Simulation summary

hexagonal ZnTiO3
functional: r2SCANh
calculated widest gap near the Fermi level: 4.380 eV
calculated gap between filled and empty levels: 4.380 eV
measured: band gap 3.1 eV

Sn6SiO8 (space group I-4m2, #119)
functional: HSE12
calculated widest gap near the Fermi level: 2.485 eV
calculated gap between filled and empty levels: 2.485 eV

LaCu3S3 (lanthanum copper sulfide) (space group R-3, #148), yttrium-on-lanthanum substitution (YLa), substitution level 1/4
functional: r2SCAN+D3(BJ)
calculated widest gap near the Fermi level: 1.416 eV
calculated gap between filled and empty levels: 1.416 eV

Mg2RhBiO6 (space group R3), neutral Mg interstitial, 40-atom cell
functional: r2SCAN+SOC
calculated widest gap near the Fermi level: 1.305 eV
calculated gap between filled and empty levels: 0.000 eV

MgHfN2 (magnesium hafnium nitride) (space group I4_1/amd, #141)
functional: vdW-DF2
calculated widest gap near the Fermi level: 0.934 eV
calculated gap between filled and empty levels: 0.934 eV

Cs3MnO3 (cesium manganese oxide) (space group P1, #1)
functional: r2SCAN+rVV10
calculated widest gap near the Fermi level: 1.750 eV
calculated gap between filled and empty levels: 1.750 eV

In2Te3 (space group Cm), S substituting for Te (3-fold site), 1 in 21
functional: HSE06
calculated widest gap near the Fermi level: 0.847 eV
calculated gap between filled and empty levels: 0.847 eV
measured: undoped In2Te3 (F-43m): band gap 1.0 eV (298 K)

Rb2IrO2F4 (space group C2/m), Se substituting for O, 1 in 8
functional: HSE06
remark: doubtful
calculated widest gap near the Fermi level: 1.372 eV

Al8As7Sb (space group Pmm2), Si substituting for Al (site 6 of 6), 1 in 16
functional: PBEsol
calculated widest gap near the Fermi level: 0.775 eV
calculated gap between filled and empty levels: 0.000 eV

ordered In0.4Al0.6P0.6As0.4 (space group Cm, #8)
functional: HSE06
calculated widest gap near the Fermi level: 2.035 eV
calculated gap between filled and empty levels: 2.035 eV

ZrBr2I2 (space group C2/c, #15)
functional: rVV10
calculated widest gap near the Fermi level: 1.842 eV
calculated gap between filled and empty levels: 1.842 eV

Ca5P3H (space group P6_3/mcm, #193), neutral missing calcium atom (VCa) (5-fold site), 36-atom supercell
functional: HSE06
calculated widest gap near the Fermi level: 1.220 eV
calculated gap between filled and empty levels: 0.000 eV

InRhF6 (indium rhodium fluoride) (space group R-3, #148), manganese-on-rhodium substitution (MnRh), substitution level 1/4
functional: AM05
calculated widest gap near the Fermi level: 0.937 eV
calculated gap between filled and empty levels: 0.000 eV

Ba3SrNb2O9 (barium strontium niobium oxide) (space group P-3m1, #164)
functional: HSE06
calculated widest gap near the Fermi level: 4.448 eV
calculated gap between filled and empty levels: 4.448 eV

LaLuO3 (space group Pnma), P substituting for O (4-fold site), 1 in 24
functional: HISS
calculated widest gap near the Fermi level: 2.988 eV
calculated gap between filled and empty levels: 2.045 eV
net spin moment of the cell: 1 μB
largest spin moment on one atom: 0.521 μB
measured: LaLuO3 (Pnma): optical gap 5.6 eV (at an unstated temperature, on a single crystal)

Mg3V2O8 (magnesium vanadium oxide) (space group R-3m, #166)
functional: r2SCAN
calculated widest gap near the Fermi level: 3.720 eV
calculated gap between filled and empty levels: 3.720 eV
measured: Mg3V2O8 (Cmce): optical gap 3.85 eV (fundamental absorption boundary, optical absorption)

βII-Li2MnSiO4, neutral missing oxygen atom (VO) (site 1 of 3), 32-atom supercell
functional: DD-RSH-CAM
calculated widest gap near the Fermi level: 5.490 eV
calculated gap between filled and empty levels: 5.490 eV
net spin moment of the cell: 20 μB
largest spin moment on one atom: 4.664 μB

Li2ThAs2 (lithium thorium arsenide) (space group P-3m1, #164), selenium-on-arsenic substitution (SeAs), substitution level 1/18
functional: rVV10
calculated widest gap near the Fermi level: 1.050 eV
calculated gap between filled and empty levels: 0.000 eV

Rb2LiGaF6 (space group R-3m), Al substituting for Ga (site 2 of 2), 1 in 4
functional: HISS
calculated widest gap near the Fermi level: 10.14 eV
calculated gap between filled and empty levels: 10.14 eV

Ag6SiSO8 (space group I4_1/amd, #141), mercury-on-silver substitution (HgAg) (5-fold site), substitution level 1/12
functional: HSE06
calculated widest gap near the Fermi level: 0.521 eV
calculated gap between filled and empty levels: 0.000 eV

alpha-MoO3 (space group Pnma, #62), arsenic-on-molybdenum substitution (AsMo), with 25% arsenic
functional: DD-PBE0
calculated widest gap near the Fermi level: 1.994 eV
calculated gap between filled and empty levels: 1.994 eV
net spin moment of the cell: 1 μB
largest spin moment on one atom: 0.665 μB
measured: undoped MoO3 (Pnma): band gap 2.9 eV

ordered Ba0.5Sr0.5AgSb (space group P-3m1, #164)
functional: r2SCAN
calculated widest gap near the Fermi level: 0.250 eV
calculated gap between filled and empty levels: 0.250 eV

Ge6SSe3Te2 (space group P1)
functional: PBEsol
calculated widest gap near the Fermi level: 0.478 eV
calculated gap between filled and empty levels: 0.478 eV

SiS2 (space group P21/c), Sn substituting for Si, 1 in 12
functional: r2SCAN+D3(BJ)-ATM
calculated widest gap near the Fermi level: 3.079 eV
calculated gap between filled and empty levels: 3.079 eV

Sr2SnO4 (strontium tin oxide) (space group P4_2/ncm, #138), phosphorus-on-tin substitution (PSn), substitution level 1/4
functional: HSE06
calculated widest gap near the Fermi level: 2.729 eV
calculated gap between filled and empty levels: 0.000 eV
measured: undoped Sr2SnO4 (Cmce): optical gap 4.6 eV (roughly, at an unstated temperature, by optical absorption)

ordered In0.25Al0.75P (space group P-4m2, #115), neutral indium antisite on the aluminum site (InAl) (site 2 of 4), 32-atom supercell
functional: HSE06
calculated widest gap near the Fermi level: 1.969 eV
calculated gap between filled and empty levels: 1.969 eV

LiNbO3-type ZnSnO3, phosphorus-on-zinc substitution (PZn), substitution level 1/8
functional: PBEsol
calculated widest gap near the Fermi level: 0.622 eV
calculated gap between filled and empty levels: 0.000 eV
measured: undoped ZnSnO3 (R3c): band gap 3.4 eV

WMoS3Se, neutral S-on-W antisite in a sheet, 36-atom cell
functional: HSE06
remark: doubtful
calculated widest gap near the Fermi level: 0.803 eV
calculated gap between filled and empty levels: 0.803 eV

GeSb2Te4, two-dimensional crystal
functional: HSE06
calculated widest gap near the Fermi level: 0.552 eV
calculated gap between filled and empty levels: 0.552 eV

Ca2SCl2 (space group R-3m, #166)
functional: evGW0@r2SCAN
calculated widest gap near the Fermi level: 6.704 eV
calculated gap between filled and empty levels: 6.704 eV

Cd3HgZn2Se6 (cadmium mercury zinc selenide) (space group Cm, #8), neutral missing selenium atom (VSe) (next to 2 Cd, 1 Hg and 1 Zn), 36-atom supercell
functional: PBEsol
calculated widest gap near the Fermi level: 0.979 eV
calculated gap between filled and empty levels: 0.979 eV

ordered BeSn0.5Ge0.5P2 (space group I-4, #82)
functional: HSE06
calculated widest gap near the Fermi level: 1.657 eV
calculated gap between filled and empty levels: 1.657 eV